DFT results

Formula; Symmetry; Case; Method; Remark; Result; experimental value
epsilon-Ti2N; P42/mnm; neutral O interstitial, 24-atom cell; DFT (LDA); -; density of states within about 0.4 eV of the Fermi level 0.481 states/eV per atom; -
C54 TiSi2(0 0 1) surface; Fddd, no. 70; 8.6 Å slab; DFT-PBE; -; "mean distance to the nearest neighbour 2.507 Å; distance between the film's outermost nuclei 6.427 Å; shortest distance between two atoms 2.479 Å"; -
2H-GaSb(10-10) surface; -; 3.7 Å slab; WC; -; ionization potential 5.00 eV; GaSb (F-43m): ionisation energy 4.91 eV
cubic LiZn; Pm-3m, no. 221; -; DFT-PBEsol; -; volume 14.0 Å³ per atom; LiZn (Fd-3m): volume 15.14 Å³/atom (diffraction)
tetragonal Hf2CN; P4/mmm, no. 123; B_C, 12.5% B doping; DFT-PBEsol; -; "lattice constant a 3.224 Å; lattice constant c 4.554 Å; mean distance from the doped site to its 6 nearest neighbours 2.297 Å; change in volume per atom 0.650 %"; -
trigonal TiSn2S3Se3; P3m1, no. 156; -; DFT-r2SCAN; -; "calculated widest gap near the Fermi level 0.450 eV; calculated gap between filled and empty levels 0.450 eV"; -
Zn4Sn3GeO12; Cm; -; MACE-MPA-0 (machine-learned potential); doubtful: the cell and its end members may not have kept one structure; energy of mixing from ZnGeO3 and ZnSnO3 in the Ibam structure 3.601 meV/atom; -
HgZn7SeS7; Pm; -; DFT-PBE; -; mean electron mass 0.15 electron masses; -